DFT results

Formula; Space group; Case; Theory; Remark; Result; lab value
LiAgPbN2; P-4m2, No. 115; -; DFT-PBE; -; "shear modulus (Hill average) 26.58 GPa; Young's modulus (Hill average) 70.65 GPa; elastic constant C11 120.3 GPa; elastic constant C12 73.01 GPa; elastic constant C13 41.43 GPa; elastic constant C33 88.08 GPa"; -
ZnZrH6; R-3m; -; PET-OMAD-S (machine-learned potential); -; "shear modulus (Hill average) 32.06 GPa; Young's modulus (Hill average) 86.65 GPa; elastic constant C11 177.9 GPa; elastic constant C12 59.98 GPa; elastic constant C13 59.28 GPa; elastic constant C33 161.2 GPa"; -
Co2NiRh2CuAl6; Pmm2, No. 25; -; MACE-MPA-0 (machine-learned potential); -; "shear modulus (Hill average) 79.49 GPa; Young's modulus (Hill average) 207.9 GPa"; -
In2AlP2Sb; Imm2, No. 44; -; PET-OMat-S (machine-learned potential); -; "shear modulus (Hill average) 28.27 GPa; Young's modulus (Hill average) 72.27 GPa; Poisson's ratio (Hill average) 0.278; Vickers hardness (empirical estimate) 4.268 GPa; longitudinal speed of sound in a polycrystal 4.555 km/s; transverse speed of sound in a polycrystal 2.525 km/s"; -
CdGeCS; Pmm2, No. 25; -; DFT-PBEsol; -; "shear modulus (Hill average) 41.29 GPa; Young's modulus (Hill average) 108.7 GPa; Poisson's ratio (Hill average) 0.317; longitudinal speed of sound in a polycrystal 5.337 km/s; transverse speed of sound in a polycrystal 2.763 km/s; elastic Debye temperature 354.1 K"; -
ordered Cd0.75Zn0.25S; P-43m, No. 215; -; DFT-PBEsol; -; "shear modulus (Hill average) 20.64 GPa; Young's modulus (Hill average) 56.03 GPa; elastic constant C11 81.11 GPa; elastic constant C12 57.39 GPa; elastic constant C44 29.91 GPa"; -
Li2AgF3; P63/mcm; -; WC; -; "shear modulus (Hill average) 21.87 GPa; Young's modulus (Hill average) 59.23 GPa; energy relative to the P-3m1 structure 65.91 meV/atom; Poisson's ratio (Hill average) 0.354"; -
Ni3Cu4; C2/m; -; PET-OMat-S (machine-learned potential); -; "shear modulus (Hill average) 69.17 GPa; Young's modulus (Hill average) 182.9 GPa; Poisson's ratio (Hill average) 0.322; longitudinal speed of sound in a polycrystal 5.394 km/s; transverse speed of sound in a polycrystal 2.763 km/s; elastic Debye temperature 411.1 K"; -
FeCoB2; I-4m2, No. 119; -; PET-OMat-S (machine-learned potential); -; "shear modulus (Hill average) 146.4 GPa; Young's modulus (Hill average) 371.6 GPa; elastic constant C11 390.6 GPa; elastic constant C12 204.6 GPa; elastic constant C13 182.7 GPa; elastic constant C33 506.2 GPa"; -
NiO; R-3m, No. 166; -; PET-OMat-S (machine-learned potential); -; "shear modulus (Hill average) 89.83 GPa; Young's modulus (Hill average) 230.6 GPa; elastic constant C11 292.4 GPa; elastic constant C12 114.4 GPa; elastic constant C13 126.0 GPa; elastic constant C33 281.5 GPa"; shear modulus 90.77 GPa (298 K, Voigt-Reuss-Hill average of measured pseudocubic elastic constants), Young's modulus 231.9 GPa (single crystal, 298 K, Voigt-Reuss-Hill average of measured pseudocubic elastic constants)
Sn2NP; R-3m, No. 166; -; PET-OMat-S (machine-learned potential); -; "shear modulus (Hill average) 41.20 GPa; Young's modulus (Hill average) 107.6 GPa; elastic constant C11 145.9 GPa; elastic constant C12 76.05 GPa; elastic constant C13 60.56 GPa; elastic constant C33 145.2 GPa"; -
Li2VNbO6; R3, No. 146; -; CHGNet 0.3.0 (machine-learned potential); -; "shear modulus (Hill average) 44.22 GPa; Young's modulus (Hill average) 111.7 GPa; elastic constant C11 143.7 GPa; elastic constant C12 40.68 GPa; elastic constant C13 49.79 GPa; elastic constant C33 140.6 GPa"; -
YbMg2Sb2; P-3m1, No. 164; -; PET-OMat-S (machine-learned potential); doubtful: it relaxed to a cell whose proportions differ from the given one's by over 8%; "shear modulus (Hill average) 17.86 GPa; Young's modulus (Hill average) 47.99 GPa; elastic constant C11 70.70 GPa; elastic constant C12 49.06 GPa; elastic constant C13 35.04 GPa; elastic constant C33 81.67 GPa"; -
rock-salt PbTe; -; -; PET-MAD-S 1.6 (machine-learned potential); -; "shear modulus (Hill average) 19.99 GPa; Young's modulus (Hill average) 51.13 GPa; elastic constant C11 104.4 GPa; elastic constant C12 5.65 GPa; elastic constant C44 9.76 GPa; Poisson's ratio (Hill average) 0.279"; shear modulus 21.1 GPa (300 K, from measured sound speeds, ultrasonic pulse-echo), Young's modulus 54.1 GPa (300 K, from measured sound speeds, ultrasonic pulse-echo), C11 108 GPa (303.2 K, measured by Houston et al.), C12 7.68 GPa (302 K, ultrasonic pulse-echo), C44 13.22 GPa (rock salt, 300 K), Poisson's ratio 0.28 (300 K, from measured sound speeds, ultrasonic pulse-echo)
LiH; P63/mmc, No. 194; -; DFT-PBEsol; -; "shear modulus (Hill average) 19.82 GPa; Young's modulus (Hill average) 48.85 GPa; Poisson's ratio (Hill average) 0.232"; LiH (Fm-3m): shear modulus 35.6 GPa (powder, ultrasonic pulse-echo), Young's modulus 78.1 GPa (polycrystal, 298 K, 6Li isotope, ultrasound), Poisson's ratio 0.086 (polycrystal, 298 K, 6Li isotope, ultrasound)
V6AuSi; Pm-3; -; MACE-MPA-0 (machine-learned potential); -; "shear modulus (Hill average) 62.29 GPa; Young's modulus (Hill average) 165.4 GPa; elastic constant C11 248.4 GPa; elastic constant C12 115.5 GPa; elastic constant C44 59.65 GPa"; -
BiVO4; Cmmm, No. 65; -; PET-OMat-S (machine-learned potential); -; "shear modulus (Hill average) 56.39 GPa; Young's modulus (Hill average) 149.9 GPa"; -
MgGa2O4; R3m, No. 160; -; MACE-MPA-0 (machine-learned potential); -; "shear modulus (Hill average) 74.39 GPa; Young's modulus (Hill average) 193.1 GPa; energy relative to the Imma structure 20.78 meV/atom; Poisson's ratio (Hill average) 0.298; longitudinal speed of sound in a polycrystal 7.135 km/s; transverse speed of sound in a polycrystal 3.829 km/s"; -
ordered Ca0.5Sr0.5HfO3; Amm2, No. 38; -; SevenNet-l3i5 (machine-learned potential); -; "shear modulus (Hill average) 86.11 GPa; Young's modulus (Hill average) 216.0 GPa; Poisson's ratio (Hill average) 0.254; longitudinal speed of sound in a polycrystal 6.081 km/s; transverse speed of sound in a polycrystal 3.491 km/s; elastic Debye temperature 483.1 K"; -
Al6N2As3Sb; P3m1; -; PET-MAD-S 1.6 (machine-learned potential); -; "shear modulus (Hill average) 30.44 GPa; Young's modulus (Hill average) 81.25 GPa; elastic constant C11 107.2 GPa; elastic constant C12 71.19 GPa; elastic constant C13 52.18 GPa; elastic constant C33 181.8 GPa"; -
CrMoN2; P3m1; -; PET-OMat-S (machine-learned potential); -; "shear modulus (Hill average) 196.6 GPa; Young's modulus (Hill average) 485.6 GPa; elastic constant C11 522.2 GPa; elastic constant C12 164.2 GPa; elastic constant C13 166.8 GPa; elastic constant C33 737.6 GPa"; -
FeCo2PtNi4; P4mm, No. 99; -; EAM (force field); -; "shear modulus (Hill average) 64.23 GPa; Young's modulus (Hill average) 172.4 GPa; elastic constant C11 231.0 GPa; elastic constant C12 155.2 GPa; elastic constant C13 164.4 GPa; elastic constant C33 209.4 GPa"; -
GaBi; F-43m, No. 216; fixed GaSb cell; PBE+D3(BJ); -; "shear modulus (Hill average) 22.73 GPa; Young's modulus (Hill average) 61.14 GPa; elastic constant C11 84.85 GPa; elastic constant C12 56.09 GPa; elastic constant C44 30.90 GPa; Poisson's ratio (Hill average) 0.345"; -
LaYPt4Ge4; P4mm, No. 99; -; PET-MAD-S 1.6 (machine-learned potential); -; "shear modulus (Hill average) 26.71 GPa; Young's modulus (Hill average) 74.64 GPa; elastic constant C11 159.3 GPa; elastic constant C12 79.31 GPa; elastic constant C13 115.2 GPa; elastic constant C33 171.7 GPa"; -